| Compound | Space group | Method | low-frequency dielectric constant | experimental value |
|---|---|---|---|---|
| Al₂BeS₄ | I-4 | HSE06 | 7.2 | - |
| Ge₂PdPtSe₂ | P2₁ | r2SCAN+rVV10 | 31.8 | - |
| Bi2S3 | Pnma | r2SCAN+rVV10 | 55.6 | Bi2S3 (Sb2S3 type, Pnma): static permittivity 38 (single crystal, in the basal plane, 300 K, sum of infrared mode contributions, infrared reflectivity) |
| KSbTe₂ | Fdd2 | r2SCAN+rVV10 | 23.6 | - |
| CsGaTe₂ | I4/mcm | r2SCAN+rVV10 | 8.7 | - |
| AsF₆Li | R-3 | r2SCAN+rVV10 | 4.9 | - |
| calcite-type AlBO₃ | - | r2SCAN | 8.2 | - |
| Sc2WO6 | Pnma | r2SCAN | 26.1 | - |
| As₂BIn | I-42d | r2SCAN | 14.4 | - |
| BiF₆Sb | Pm | r2SCAN | 18.4 | - |
| BaH₅NaPt | Imm2 | r2SCAN | 10.2 | - |
| Li₃PS₄ | Cm | r2SCAN | 7.8 | - |
| AgBr | Cmmm | r2SCAN | 24.1 | AgBr (bromirite, Fm-3m): static permittivity 12.4 |
| KNaSe | Pnma | r2SCAN+rVV10 | 7.5 | - |
| double perovskite Ba2ScNbO6 | Fm-3m | r2SCAN | 47.7 | Ba2ScNbO6 (phase not stated): static permittivity 35.7 (ceramic, microwave) |
| Ni₃Rb₂S₄ | Fmmm | r2SCAN | 8.8 | - |
| InRbTe₂ | I4/mcm | r2SCAN+rVV10 | 9.5 | - |
| F₆KMg₂Na | R3 | r2SCAN | 9.9 | - |
| SrZn(SCN)4 | C2 | r2SCAN | 5.6 | - |
| rutile GeO₂ | P4₂/mnm | r2SCAN | 13.2 | static permittivity 14.5 (single crystal, in the basal plane, infrared reflectance) |
| InKTe₂ | I4/mcm | r2SCAN+rVV10 | 10.5 | - |
| CaF₆Zr | P-1 | r2SCAN | 10.4 | - |
| CsNa₂P | Fm-3m | r2SCAN+rVV10 | 25.7 | - |
| CaSnTe2 | R-3m | r2SCAN+rVV10 | 37.6 | - |
| CsGaSe₃ | P2₁/c | r2SCAN+rVV10 | 8.1 | - |
| ε-VO(PO4) | Cc | r2SCAN | 12.2 | - |
| cubic perovskite AgMgF3 | Pm-3m | HSE06 | 19.7 | - |
| Bi2CdO4 | C2/m | r2SCAN+D4 | 27.9 | - |
| Rb₂Te₉ | C2 | r2SCAN+rVV10 | 30.3 | - |
| PPdS₄Tl | P4₂/mcm | r2SCAN+rVV10 | 10.6 | - |
| NaBiCl4 | P-1 | r2SCAN | 23.2 | - |
| MoO₆RbV | Pnma | r2SCAN | 11.0 | - |